Computed values

[DFT-r2SCAN] tetragonal Pd7V (I4/mmm, No. 139), +1% uniaxial strain along [110] (remark: without LO-TO splitting): highest optical phonon frequency at Γ = 229 cm-1
[DFT-r2SCAN] tetragonal IrTi4Zn3 (P4/mmm, No. 123): average volume per atom = 15.1 Å³ per atom
[DFT-r2SCAN] monoclinic NOTa (C2/m, No. 12), -1.6% biaxial strain in the (001) plane: average volume per atom = 13.2 Å³ per atom [experiment: unstrained NOTa (C2/m): volume 13.51 Å³/atom (diffraction)]
[vdW-DF2] rhombohedral aluminum trichloride (R-3, No. 148), at 3 GPa: average volume per atom = 21.2 Å³ per atom [experiment: AlCl3 (C2/m) at ambient pressure: volume 22.09 Å³/atom (diffraction)]
[optB88-vdW] TaPdRhAl (I4/mmm): E_f = -0.69 eV per atom
[DFT-PBEsol] tetragonal BaP2Pd2 (I4/mmm, No. 139) (remark: without LO-TO splitting): highest optical phonon frequency at Γ = 275 cm-1
[OFR2] FeRhCoSi (F-43m): average volume per atom = 11.9 Å³ per atom
[DFT-HSE06] tetragonal RuSi3Sr (I4mm, No. 107) (remark: doubtful: it includes the strain energy of another functional's geometry): E_f = -0.45 eV per atom
[optB88-vdW] tetragonal Al2AsBi (I-42d, No. 122) (remark: doubtful: it includes the strain energy of another functional's geometry): E_f = -0.25 eV per atom
[DFT-r2SCAN] orthorhombic CuMgSr2 (Cmmm, No. 65): lattice constant a = 5.450 Å, length of lattice vector b = 5.442 Å, cell length c = 8.423 Å, theoretical density = 3.497 g cm⁻³, average distance from each atom to its closest neighbor = 3.361 Å, average distance from Cu to its 8 nearest neighbors = 3.275 Å
[r2SCAN+D3(BJ)] Cu2MgSiO4 (C2/m) (remark: without LO-TO splitting): highest optical phonon frequency at Γ = 800 cm-1
[DFT-r2SCAN] rhombohedral Bi2CdK4 (R-3m, No. 166): theoretical density = 3.463 g cm⁻³, average distance from each atom to its closest neighbor = 3.256 Å, lattice constant a = 6.142 Å, cell length c = 30.24 Å, d_avg (Bi site to first-shell neighbours) = 2.737 Å
[DFT-PBEsol] monoclinic AgGa2NaS2Te2 (C2, No. 5) (remark: doubtful): ⟨ε∞⟩ = 7.853, directionally averaged long-wavelength refractive index = 2.802
[MACE-MPA-0 (machine-learned potential)] hexagonal AsBa2Li2P (P-6m2, No. 187) (remark: without LO-TO splitting): highest optical phonon frequency at Γ = 304 cm-1
[SCAN] trigonal As2Ga3In3P4 (P3m1, No. 156) (remark: doubtful: it includes the strain energy of another functional's geometry): E_f = -0.33 eV per atom
[PET-MAD-S 1.6 (machine-learned potential)] tetragonal Ca3N6W2 (I4/mmm, No. 139), -1.2% biaxial strain in the (001) plane: lowest optical-branch frequency at the BZ center (negative for an imaginary mode) = 39.70 cm-1